PBEsol gives TaNbO5 in Pmc21 (-2.25% biaxial strain in the (001) plane) a me* of 0.71 m_0.
PBE predicts that MgZnO2 in No. 156 (+1.6% (0001) biaxial strain) has a me* of 0.27 m_0.
PBE+D3 predicts that AgZn2GaO4 in No. 10 has a me* of 0.35 m_0.
PBE predicts that LaScO3 (lanthanum scandium oxide) in No. 12 (external pressure of 12 GPa) has a me* of 1.41 m_0.
LAK predicts that Ga3PAs2 in No. 186 (-0.8% (10-10) biaxial strain) has a me* of 0.19 m_0.
PBEsol predicts that LaMnBiO in No. 129 (external pressure of 4 GPa) (remark: doubtful: the gap is so narrow that the bands may be inverted) has a me* of 8.55 m_0.
r2SCAN predicts that MgZnAl4O8 in No. 8 (+1.5% (001) biaxial strain) has a me* of 0.38 m_0.
r2SCAN+D3(BJ) predicts that Bi2O2Se (bismuth oxyselenide) in No. 139 (external pressure of 4.5 GPa) has a me* of 0.18 m_0. As measured, Bi2O2Se (body-centred tetragonal, I4/mmm) at ambient pressure has an electron mass of 0.14 m_e (single crystal, in the basal plane, 10 K, ARPES).